{"formula": "orthorhombic CuGaSiO4", "sg": "I212121, orthorhombic", "case": "3 GPa", "xc": "r2SCAN meta-GGA", "remark": "doubtful", "hole effective mass m_h* harmonically averaged over directions [m_0]": 7.989}
{"formula": "B2 thallous chloride", "xc": "DFT (PBEsol)", "cell parameter a [Å]": 3.766, "density [g/cm3]": 7.454, "mean nearest-neighbor separation [Å]": 3.262, "lab value": "a = 3.834 Å (CsCl type, 298 K), density = 7 g/cm³ (cubic, 293 K)"}
{"formula": "trigonal ordered Ga0.5Al0.5N", "sg": "P3m1, trigonal", "case": "(0001) in-plane biaxial strain of -1.5%", "xc": "DFT (PBEsol)", "static relative permittivity": 9}
{"formula": "tetragonal ordered In0.25Ga0.25Al0.5N", "sg": "P-42m, tetragonal", "xc": "DFT (PBEsol)", "theoretical minimum direct band gap [eV]": 1.890}
{"formula": "orthorhombic barium titanium oxide Ba3Ti2O7", "sg": "Fmm2, orthorhombic", "case": "(001) in-plane biaxial strain of +1%", "xc": "DFT (PBEsol)", "E_strain [meV atom⁻¹]": 1.992, "⟨σ_∥⟩ (tension positive) [GPa]": 2.525}
{"formula": "Sc2InAl2N5", "sg": "R-3m", "xc": "DFT (PBE)", "electron band mass [m_0]": 0.42}
{"formula": "orthorhombic potassium tantalum oxide KTa3O8", "sg": "Pmmn, orthorhombic", "xc": "HSEsol", "theoretical minimum direct band gap [eV]": 4.676}
{"formula": "hexagonal ordered Nb0.8Ta0.2N", "sg": "P-6m2, hexagonal", "case": "+1% axial strain in the [0001] direction", "xc": "PET-OMAD-S (machine-learned potential)", "E_strain [meV atom⁻¹]": 2.209, "tension-positive uniaxial stress [GPa]": 6.336}
{"formula": "vanadium(III) oxide chloride", "case": "nanosheet", "xc": "r²SCAN+rVV10", "magnetization M [μ_B/atom]": 0.7}
{"formula": "tetragonal zirconium orthogermanate", "sg": "P-4m2, tetragonal", "xc": "DFT-LDA", "average volume per atom [A^3/atom]": 10, "lab value": "ZrGeO4 (I41/a): volume = 10.41 Å³/atom (diffraction)"}
{"formula": "cubic ordered Sn0.5Si0.5O2", "sg": "F-43m, cubic", "xc": "DFT-LDA", "average volume per atom [A^3/atom]": 22}
{"formula": "hexagonal MoSSe", "sg": "P-6m2, hexagonal", "case": "(0001) in-plane biaxial strain of +1.6%", "xc": "PET-MAD-S 1.6+D3(BJ) (machine-learned potential)", "average volume per atom [A^3/atom]": 20}
{"formula": "PbSn", "sg": "P2/c", "xc": "DFT (PBE)", "average volume per atom [A^3/atom]": 31}
{"formula": "H2SO4", "sg": "P212121", "xc": "rev-vdW-DF2", "electron band mass [m_0]": 0.57}
{"formula": "vysotskite (palladium(II) sulfide)", "sg": "P42/m, tetragonal", "case": "3 GPa", "xc": "DFT (PBE)", "average volume per atom [A^3/atom]": 17, "lab value": "PdS (P42/m) at ambient pressure: volume = 17.07 Å³/atom (diffraction)"}
{"formula": "tetragonal titanium vanadium oxide Ti3VO8", "sg": "P-4m2, tetragonal", "case": "+3% axial strain in the [001] direction", "xc": "DFT (PBE)", "cell parameter a [Å]": 3.754, "c [Å]": 9.919, "density [g/cm3]": 3.831, "mean nearest-neighbor separation [Å]": 1.932, "smallest first-neighbour distance of oxygen [Å]": 1.920, "maximum first-shell O–neighbour separation r_max [Å]": 2.046}
{"formula": "monoclinic ordered W0.25Mo0.75S1.5Se0.5", "sg": "Cm, monoclinic", "case": "6 GPa", "xc": "PBE+D3(BJ)", "hole effective mass m_h* harmonically averaged over directions [m_0]": 0.599}
{"formula": "GaAl5P3Sb3", "sg": "Cm", "case": "+2% uniaxial strain along [010], other dimensions held", "xc": "DFT-LDA", "mean nearest-neighbor separation [Å]": 2.442, "smallest first-neighbour distance of phosphorus [Å]": 2.362, "maximum first-shell P–neighbour separation r_max [Å]": 2.484}
{"formula": "hexagonal Cd3B2Sn3C2", "sg": "P-6m2, hexagonal", "xc": "SCAN", "theoretical energy band gap [eV]": 0.0}
{"formula": "trigonal TiSi2C3", "sg": "P3m1, trigonal", "case": "+3% axial strain in the [0001] direction", "xc": "optB88-vdW", "theoretical minimum direct band gap [eV]": 1.141}
{"formula": "orthorhombic intermetallic Ni5Al3", "sg": "Cmmm, orthorhombic", "xc": "MACE-MPA-0 (machine-learned potential)", "average volume per atom [A^3/atom]": 12}
{"formula": "geikielite (magnesium metatitanate)", "sg": "R-3, rhombohedral", "xc": "PBE0", "theoretical energy band gap [eV]": 5.9, "lab value": "band gap = 3.7 eV (298 K)"}
{"formula": "orthorhombic diarsenic trioxide", "sg": "Pccn, orthorhombic", "xc": "DFT (PBE)", "remark": "doubtful: it includes the strain energy of another functional's geometry", "ΔE_f [eV/atom]": -1.2, "lab value": "As2O3 (phase not stated): formation enthalpy = -157 kcal/mol (298 K)"}
{"formula": "GeSc2Se2Te2", "sg": "R3m", "case": "at 1 GPa", "xc": "PBE+D3(BJ)", "average volume per atom [A^3/atom]": 26}
{"formula": "rhombohedral zinc germanium dinitride", "sg": "R3m, rhombohedral", "xc": "PBE+D3(BJ)", "single-crystal elastic constant C44 [GPa]": 67.97, "Hill-averaged Poisson ratio": 0.284, "isotropic aggregate V_P [km/s]": 6.572, "v_t (polycrystal) [km/s]": 3.608, "θ_D from the mean sound velocity [K]": 525.4}
{"formula": "CaBe2Ge2-type SrPt2As2", "xc": "WC", "remark": "doubtful: it includes the strain energy of another functional's geometry", "ΔE_f [eV/atom]": -0.8}
{"formula": "tetragonal intermetallic TiTa3Co8", "sg": "P-4m2, tetragonal", "xc": "EAM (force field)", "average volume per atom [A^3/atom]": 13}
{"formula": "tetragonal tungsten diarsenide", "sg": "I4/mmm, tetragonal", "xc": "PBE+D3(BJ)", "lowest ω_opt(Γ) (< 0 if imaginary) [cm⁻¹]": 143.2}
{"formula": "tetragonal ordered Ti0.5Zr0.5O2", "sg": "P-4m2, tetragonal", "xc": "r2SCAN meta-GGA", "theoretical energy band gap [eV]": 2.8, "lab value": "Ti0.5Zr0.5O2 (alloy, Pbcn): band gap = 3.65 eV (diffuse reflectance at room temperature)"}
{"formula": "orthorhombic cobalt nickel silicide Co3Ni2Si10", "sg": "Immm, orthorhombic", "case": "+1.2% axial strain in the [100] direction", "xc": "DFT (PBE)", "average volume per atom [A^3/atom]": 13}
{"formula": "ZrMoCSi", "sg": "R3m", "xc": "PET-MAD-S 1.6 (machine-learned potential)", "bulk modulus B_0 [GPa]": 188}
{"formula": "orthorhombic cobalt nickel silicide Co2NiSi6", "sg": "Immm, orthorhombic", "case": "+1.5% axial strain in the [001] direction", "xc": "GFN1-xTB (tight binding)", "E_strain [meV atom⁻¹]": 1.005, "tension-positive uniaxial stress [GPa]": 1.562}